Calculated properties

[r²SCAN] cubic LaH2: C44 = 51.88 GPa, polycrystalline Poisson's ratio ν (Hill average) = 0.259, polycrystalline longitudinal elastic wave velocity vl = 4.698 km s⁻¹, transverse acoustic velocity vT in polycrystalline form = 2.680 km s⁻¹, elastic-constant Debye temperature TD = 358.8 K; vs experimental value: Debye temperature 348 K (calorimetric, low-temperature heat capacity)
[MACE-MPA-0+D3(BJ) (machine-learned potential)] HfZrS4 in P-3m1, -0.8% biaxial strain in the (0001) plane: E_strain = 1.596 meV atom⁻¹, average in-plane stress (tensile positive) = -1.497 GPa
[GGA-PBE] Mn6 Sm1 Sn6 in P6/mmm, #191: a-axis length = 5.472 Å, c = 9.010 Å; vs experimental value: a = 5.549, c = 9.044 Å (powder XRD refinement)
[GGA-PBE] Pd2 Si1 in I4/mmm, #139: density of states N(E) averaged over approximately EF ± 0.2 eV = 0.419 states/eV per atom, average Fermi velocity = 7.143 10⁵ m/s, directionally averaged bare plasma frequency = 6.754 eV, in-plane Drude plasma frequency = 5.919 eV, c-axis Drude plasma frequency = 8.171 eV, orientation-averaged ρλ product = 10.20 10⁻¹⁶ Ω m²; vs experimental value: Pd2 Si1 (P-62m): plasma energy 2.8 eV (Drude fit to optical constants)
[LAK] monoclinic WP2: density of states N(E) averaged over approximately EF ± 0.2 eV = 0.235 states/eV per atom
[GGA-PBEsol] C7 Si6 Ti1 in R3m, #160, uniaxially strained by +0.75% along [0001]: average volume per atom = 10.8 Å³ per atom
[GGA-PBE] Bi2SbAsSe3Te3, sheet (remark: doubtful): ionisation energy = 5.42 eV
[PET-OMAD-S (machine-learned potential)] ZrSi5Ge5C in Cm: B0 = 86 GPa
[rSCAN] SrCaPI in Pmm2: me* = 0.35 m_e
[GGA-PBE] RuNi2AgAl4 in R-3m, +1.2% biaxial strain in the (0001) plane: density of states N(E) averaged over approximately EF ± 0.2 eV = 0.316 states/eV per atom, E_strain = 3.390 meV atom⁻¹, average in-plane stress (tensile positive) = 3.368 GPa
[r2SCAN+rVV10] Pt3PdSi4 in Pm (remark: doubtful: it includes the strain energy of another functional's geometry): formation energy from the elements = -0.66 eV per atom
[r2SCAN+SOC] Al4P2AsSb in R3m: B0 = 75 GPa
[r²SCAN] Al2 Lu1 O6 Y1 in I-42m, #121: average volume per atom = 9.9 Å³ per atom
[LDA] Co1 Fe2 Ni2 Pt5 in P4mm, #99 (remark: doubtful: it includes the strain energy of another functional's geometry): formation energy from the elements = -0.07 eV per atom
[r²SCAN] Bi1 Sb1 V3 in R-3m, #166, +1% biaxial strain parallel to (0001), zero out-of-plane strain: density of states N(E) averaged over approximately EF ± 0.2 eV = 0.978 states/eV per atom, E_strain = 2.775 meV atom⁻¹, average in-plane stress (tensile positive) = 2.453 GPa
[GGA-PBEsol] Se4 Sn1 Zr1 in I-4, #82: average volume per atom = 30.1 Å³ per atom